When the (11-20) surface of AlBNP in P3m1 (9.5 Å film) is calculated with DFT (PBE), the ionization potential is 5.05 eV.
When a neutral vacancy on the Si sublattice in hexagonal Sc5Si3 in P6_3/mcm (32-atom cell) is calculated with DFT (PBEsol), the mean outward shift of the defect site's first shell of neighbours is 0.023 Å and the largest shift of a host atom is 0.118 Å.
We ran DFT (r2SCAN) on cubic Ac3La in Pm-3m and found that its formation energy is 0.01 eV/atom.
When neutral antisite Ru on the Mo sublattice in hexagonal MoRu in P-6m2 (36-atom cell, Ru-rich) is calculated with PET-OMAD-S (machine-learned potential), the formation energy is -0.31 eV.
We ran optB88-vdW on a sheet of 3R-gallium monoselenide (1 layer) and found that its electron affinity is 4.10 eV. In experiments on GaSe (phase not stated), the electron affinity is 3.35 eV.
We ran PET-OMat-S (machine-learned potential) on orthorhombic HfNbSi8Ta6 in Amm2 and found that its formation energy is -0.30 eV/atom.
When monoclinic Bi2Sb2Se3Te3 in Pm is calculated with MACE-MPA-0+D3(BJ) (machine-learned potential) (remark: without LO-TO splitting), the highest zone-center phonon is 180 cm-1.
We ran HSEsol on a neutral O interstitial in cubic lanthanum sesquioxide in Ia-3 (40-atom cell) and found that its calculated widest gap near the Fermi level is 4.743 eV and its calculated gap between filled and empty levels is 4.743 eV. When La2O3 (C-form, Ia-3) is measured, the optical gap is 5.6 eV (film, onset of strong absorption, UV absorption edge).
We ran WC on neutral antisite Nb on the Ti sublattice in tetragonal HfN3NbTi in I4mm (30-atom cell, from the pure elements) (remark: doubtful: it includes the strain energy of another functional's geometry) and found that its formation energy is 1.45 eV.
We ran HSEsol on the zinc blende GeSi(110) surface in F-43m (5.9 Å film, hydrogen-capped) and found that its electron affinity is 3.01 eV.
We ran DFT (PBE) on the (100) surface of MoNi3 in Pmmn (8.5 Å film) and found that its mean distance to the nearest neighbour is 2.484 Å, its distance between the film's outermost nuclei is 6.299 Å and its shortest distance between two atoms is 2.456 Å.
When the zinc monoxide(10-10) surface (8.5 Å film) is calculated with optB88-vdW, the electron affinity is 4.59 eV. Measurements on it find an electron affinity of 4.6 eV ((10-10) face).
We ran PBE+D3 on the (11-20) surface of Al2AsBi in R3m (4.2 Å film) and found that its electron affinity is 3.32 eV.
When KNa3Ba2Sn2O8 in P1 is calculated with LAK (remark: doubtful: it includes the strain energy of another functional's geometry), the energy of mixing from K2BaSnO4 and Na2BaSnO4 in the C2/m structure is 14.24 meV/atom.
When a neutral Rh interstitial in BaSrRh4Ge4 in C2/m (30-atom cell) is calculated with WC, the density of states within about 0.4 eV of the Fermi level is 0.361 states/eV per atom.
When rhombohedral AlGa2O6Sc in R3 is calculated with SevenNet-0+D3(BJ) (machine-learned potential), the shear modulus (Hill average) is 85.65 GPa, the Young's modulus (Hill average) is 225.2 GPa, the elastic constant C11 is 349.1 GPa, the elastic constant C12 is 168.3 GPa, the elastic constant C13 is 124.2 GPa and the elastic constant C33 is 301.3 GPa.
We ran PBE+D3(BJ) on the rock salt aluminium arsenide(001) surface (8.0 Å film) (remark: doubtful: it includes the strain energy of another functional's geometry) and found that its surface energy is 0.83 J/m2.
When a neutral Pd vacancy in Pd in Fm-3m (27-atom cell) is calculated with DFT (PBEsol), the mean outward shift of the defect site's first shell of neighbours is -0.042 Å and the largest shift of a host atom is 0.042 Å.
We ran DFT (PBE) on orthorhombic Cs2Se3 in Cmc2_1 and found that its volume is 40.8 Å³/atom. As measured, it has a volume of 37.86 Å³/atom (diffraction).
When vanadium on the Nb site in monoclinic HfNbS4 in P2/m (1 in 4) is calculated with PBE+D3(BJ) (remark: doubtful), the substitution energy is 0.66 eV.
When the monoclinic Mo3TaW(010) surface in Cm (8.9 Å film) is calculated with DFT (PBEsol), the density of states within about 0.2 eV of the Fermi level is 0.783 states/eV per atom.
We ran EAM (force field) on rhombohedral Co2Cu2Ni3 in R3m and found that its lowest optical phonon at the zone centre (negative if imaginary) is 56.20 cm⁻¹.
We ran DFT (r2SCAN) on the L10 NiPt(101) surface (8.7 Å film) and found that its density of states within about 0.2 eV of the Fermi level is 0.823 states/eV per atom, its spin polarisation near the Fermi level is -55.68 % and its largest spin moment on one atom is 1.121 μB.
We ran DFT (r2SCAN) on Al substituting for Sn in Sn3SiGe4 in P-43m (1 in 12) and found that its lattice constant a is 5.953 Å, its mean distance from the doped site to its 4 nearest neighbours is 2.491 Å and its change in volume per atom is -1.264 %.